Calculated properties

DFT-PBEsol predicts that Cu$_2$InAlO$_4$ (P$\bar{3}$m1) has a cell length a of 3.060 Å, a c-axis length of 11.52 Å, a crystallographic density D$_x$ of 5.918 g/cm³, an average nearest-neighbor distance of 1.891 Å and a minimum interatomic distance of 1.833 Å.
PBE0@PBE gives a 2D sheet of BN (P$\bar{6}$m2) (3-layer-thick film) a calculated direct band gap of 6.654 eV. Experimentally, BN (hexagonal (layered), P63/mmc) has a smallest direct gap of 6.42 eV (film, 300 K, photocurrent excitation spectroscopy).
PW91 predicts that ZrLi (P4/nmm) has a V/N of 21.6 Å³/atom.
DFT-PBEsol predicts that FeVSi$_2$(100) surface (P2$_1$) (13.7 Å slab) (remark: doubtful) has an average nearest-neighbor distance of 2.310 Å, a height difference between the highest and lowest nuclei in the film of 12.22 Å and a minimum interatomic distance of 2.203 Å.
DFT (LDA) gives a substitutional B impurity at the Si site (site 2 of 2) in Ge$_5$Si (P3m1) (1/6 substitution) a calculated energy of the lowest unoccupied state relative to the highest occupied state of 0.000 eV.
DFT-PBE predicts that a neutral missing Si atom (site 1 of 6) in TaMoPt$_4$Si$_6$ (Pm) (24-atom supercell, elemental reference states) has a ΔE$_f$ of 2.53 eV.
DFT-PBEsol predicts that a (111)-oriented slab of LaAc$_3$ (thickness ~9 Å, Ag replacing the outermost Ac atoms) has a vacuum work function of 3.15 eV.
revTPSS predicts that AgGaSeS (I2$_1$2$_1$2$_1$) (remark: doubtful: it includes the strain energy of another functional's geometry) has a mixing energy relative to AgGaS$_2$ and AgGaSe$_2$ in the I$\bar{4}$2d structure of 2.982 meV/atom.
DFT-PBEsol predicts that Zn$_2$SO(010) surface (Cm) (10.4 Å slab) has a VBM depth below vacuum of 6.16 eV.
DFT (r2SCAN) gives LiCrSSe(11$\bar{2}$0) surface (R3m) (7.2 Å slab) a VBM depth below vacuum of 5.07 eV.
r2SCAN+rVV10 gives Ga2AlSb3 (P1) a calculated widest DOS gap near the Fermi level E$_F$ of 0.385 eV and a calculated energy of the lowest unoccupied state relative to the highest occupied state of 0.385 eV.
PBEsol+D3 gives CuAu-ordered InGaP$_2$ (P$\bar{4}$m2) a V/N of 22.5 Å³/atom.
PBEsol+D3(BJ) predicts that HgZn$_3$S$_4$(010) surface (Cm) (3.9 Å slab) (remark: doubtful: it includes the strain energy of another functional's geometry) has a specific surface energy of 0.62 J m-2.
DFT-PBEsol gives a substitutional Na impurity at the Hf site in HfTiN (Cmmm) (1/8 substitution) an electronic density of states near the Fermi level (within about 0.4 eV) of 0.518 states/eV per atom.
r2SCAN+rVV10 gives LiFeAs(100) surface (P4/nmm) (5.6 Å slab) (remark: doubtful) a calculated bandgap energy of 0.00 eV.
RPBE predicts that Al$_3$InSb$_4$ (Pm$\bar{3}$m) (remark: doubtful: it includes the strain energy of another functional's geometry) has a mixing energy relative to InSb and AlSb in the Fm$\bar{3}$m structure of 33.15 meV/atom.
DFT-PBEsol gives NaLi$_3$Nb$_4$O$_{12}$ (R3) a calculated bandgap energy of 3.28 eV.
rigid-ion Morse (force field) predicts that the (010) surface of SnGeO4 (Pmn21) (9.3 Å film) has a specific surface energy of 2.32 J m-2.
PET-OMat-S (machine-learned potential) predicts that Si$_2$CGe(100) surface (Pmn2$_1$) (10.0 Å slab) has a specific surface energy of 0.52 J m-2.
DFT (LDA) predicts that MgCO$_3$(110) surface (Pnma) (9.4 Å slab) has a VBM depth below vacuum of 6.62 eV.
DFT-PBEsol predicts that the (100) surface of orthorhombic ZnSiN2 (Pna21) (7.9 Å film) has a calculated direct band gap of 2.077 eV.
DFT-PBE predicts that a neutral Hf-on-Ti antisite in Hf$_3$TiN$_4$ (Pm$\bar{3}$m) (32 atoms per supercell) has an electronic density of states near the Fermi level (within about 0.4 eV) of 0.341 states/eV per atom.
revPBE predicts that NbP (I4$_1$md) (remark: doubtful: it includes the strain energy of another functional's geometry) has an E$_{form}$ of -0.99 eV atom⁻¹.
LAK predicts that P substituting for O in a sheet of SnO2 (12.5% P) (remark: doubtful: the cells may be in different spin or electronic states, so their differences needn't come from the stated change) has a vacuum work function of 6.87 eV.
DFT (r2SCAN) predicts that V$_3$B$_4$(100) surface (Immm) (5.9 Å slab) (remark: doubtful: it includes the strain energy of another functional's geometry) has a specific surface energy of 3.97 J m-2.
PBE+D3(BJ) predicts that a substitutional As impurity at the S site in CuBiSCl$_2$ (Cmcm) (1/6 substitution) has a cell length a of 4.006 Å, a unit cell dimension b of 12.50 Å, a c-axis length of 8.564 Å, a mean dopant–neighbour distance over the 2 closest atoms of 2.332 Å and a relative change in mean atomic volume of 1.156 %.
DFT-PBEsol gives Hg$_3$SeTe$_2$(11$\bar{2}$0) surface (P3m1) (9.1 Å slab) a VBM depth below vacuum of 5.01 eV.
DFT-PBEsol gives the (11-20) surface of GeSi4C (P3m1) (3.6 Å film) a specific surface energy of 0.93 J m-2.
DFT-PBEsol gives Hg$_2$SSe(11$\bar{2}$0) surface (P3m1) (6.4 Å slab) an average nearest-neighbor distance of 2.509 Å, a height difference between the highest and lowest nuclei in the film of 4.645 Å and a minimum interatomic distance of 2.437 Å.
DFT-PBE predicts that a neutral native B interstitial in HfTiB$_2$ (P2$_1$/m) (32 atoms per supercell) has an electronic density of states near the Fermi level (within about 0.4 eV) of 0.471 states/eV per atom.
DFT (LDA) predicts that neutral Cu in an interstitial position in Nb$_2$AsP (Imm2) (36 atoms per supercell) (remark: doubtful: the average over energy may be far from the value at the Fermi level itself, and can even change the other way) has an electronic density of states near the Fermi level (within about 0.4 eV) of 0.290 states/eV per atom.
DFT-PBE gives a substitutional Sn impurity at the In site in Fe$_2$Co$_4$InSb (R$\bar{3}$m) (1/4 substitution) (remark: doubtful) an electronic density of states near the Fermi level (within about 0.4 eV) of 0.752 states/eV per atom and a spin polarization P close to the Fermi level of -50.08 %.